Li6TiFe5O12 in C2
functional: PBE+U
volume: 9.8 Å³/atom

BFeSi in No. 12
functional: DFT-PBEsol
volume: 9.9 Å³/atom

WV3S4Te4 in P-6m2
functional: rev-vdW-DF2
volume: 20.7 Å³/atom

CO2 in No. 136, input structure in space group P42/mnm
functional: DFT (LDA)
volume: 12.2 Å³/atom
experimental value: CO2 (Pa-3): volume 14.82 Å³/atom (150 K, diffraction)

CoHfNbSi2 in No. 12
functional: DFT-PBEsol
volume: 14.5 Å³/atom

CH3N3O2Se in No. 2, (010) biaxial strain, ε = -0.8%
functional: HSE06+D3
volume: 12.0 Å³/atom

CrF6Mo in No. 148
functional: DFT-r2SCAN
volume: 12.5 Å³/atom

Ti6AgAu in Pm-3
functional: SG4
volume: 16.2 Å³/atom

AuIn3P2Te2 in No. 115
functional: DFT-HSE06
volume: 29.2 Å³/atom

ordered BeAg2Si0.5Ge0.5S4 in No. 38
functional: DFT-PBEsol
volume: 18.9 Å³/atom

ordered KIn0.5Ga0.5Te2 in No. 5
functional: DFT-PBEsol
volume: 37.2 Å³/atom

BiAs2ScSe2Te4 in Pm
functional: r²SCAN+rVV10
volume: 28.9 Å³/atom

YbVO4 in I41/amd
functional: DFT-r2SCAN
volume: 12.7 Å³/atom
experimental value: volume 12.87 Å³/atom (diffraction)

Ge5Nb2SiTa in No. 5, (001) biaxial strain, ε = +1.2%
functional: DFT-PBEsol
volume: 15.9 Å³/atom

AsS in No. 15, pressure: 3 GPa
functional: r²SCAN+D3(BJ)
volume: 21.8 Å³/atom
experimental value: AsS (C2/c) at ambient pressure: volume 25.38 Å³/atom (diffraction)

SrPtO3 in P6322
functional: r²SCAN+D3(BJ)
volume: 15.2 Å³/atom

CCuN in No. 183
functional: PET-OMat-S+D3(BJ) (machine-learned potential)
volume: 14.2 Å³/atom

S5Sn3Te3Zr in No. 156, pressure: 1 GPa
functional: rev-vdW-DF2
volume: 25.3 Å³/atom

MnO6Sr2W in No. 14
functional: DFT-r2SCAN
remark: not the ground state
volume: 12.9 Å³/atom
experimental value: volume 12.92 Å³/atom (diffraction)

FeIr3 in No. 139
functional: DFT-PBEsol
volume: 13.4 Å³/atom

CO6Si2 in No. 5, (001) biaxial strain, ε = +0.5%
functional: DFT-PBEsol
volume: 10.4 Å³/atom

Ba4I2OPt in No. 10
functional: DFT-r2SCAN
volume: 35.2 Å³/atom

orthorhombic Br3CsPb, uniaxial strain ∥ [010]: -2.4%
functional: MACE-MPA-0 (machine-learned potential)
volume: 40.6 Å³/atom
experimental value: unstrained Br3CsPb (Pnma): volume 39.83 Å³/atom (diffraction)

Ag2CoSiTe4 in No. 121
functional: DFT-r2SCAN
volume: 29.2 Å³/atom

MoNi7 in No. 225
functional: DFT-PBEsol
volume: 11.0 Å³/atom

MnPt7 in No. 139, uniaxial strain ∥ [110]: +1%
functional: PET-OMat-S (machine-learned potential)
volume: 15.4 Å³/atom

B2GaLaO6 in No. 148
functional: DFT-r2SCAN
volume: 11.0 Å³/atom

TiNi3SiGe in P-6m2, at 6 GPa
functional: DFT-r2SCAN
volume: 12.0 Å³/atom

ZnRhTe in F-43m, +2.4% biaxial strain in the (110) plane
functional: vdW-DF2
volume: 22.4 Å³/atom

1T-SiTe2 in No. 164, uniaxial strain ∥ [11-20]: +1.5%
functional: r²SCAN+D3(BJ)
volume: 27.9 Å³/atom

C4N5Se3 in No. 2
functional: rVV10
volume: 14.6 Å³/atom

C26H28N4O2 in P21/c
functional: PET-OMat-S+D3(BJ) (machine-learned potential)
volume: 9.0 Å³/atom
experimental value: volume 9.32 Å³/atom (243 K, diffraction)